Calculated properties

N12-SX run on CuCsC₂ [P4₂/mmc], neutral C monovacancy, 32 atoms/cell (remark: doubtful: differences from other cells or methods may come from unequal k-meshes, smearings or other settings) finished: maximum local spin moment = 0.782 μB
HSE06+D3(BJ) run on MnHgF₆ [C2/m] finished: maximum local spin moment = 2.897 μB
r2SCAN run on CoCrB [Fmmm], (110)-oriented surface, 5.3 Å slab (remark: doubtful: differences from other cells or methods may come from unequal k-meshes, smearings or other settings) finished: maximum local spin moment = 2.896 μB
HSEsol run on MnB₂ [P6/mmm] finished: maximum local spin moment = 3.255 μB; vs measured: ordered moment 2.6 μB (powder, for Mn, neutron diffraction)
PBEsol run on Mn2CuAs2O8 [P-1], (001) surface, 18.5 Å film finished: maximum local spin moment = 3.932 μB
r2SCAN+rVV10 run on MnSe [Pmm2] finished: maximum local spin moment = 4.359 μB
PBEsol run on Ge3N4 [P31c], Cr substituting for Ge (site 2 of 2), 1 in 12 (remark: doubtful: two programs disagree under PBEsol) finished: maximum local spin moment = 1.521 μB
HISS run on FeNb2O6 [C2/m], (001) surface, 6.0 Å film finished: maximum local spin moment = 3.542 μB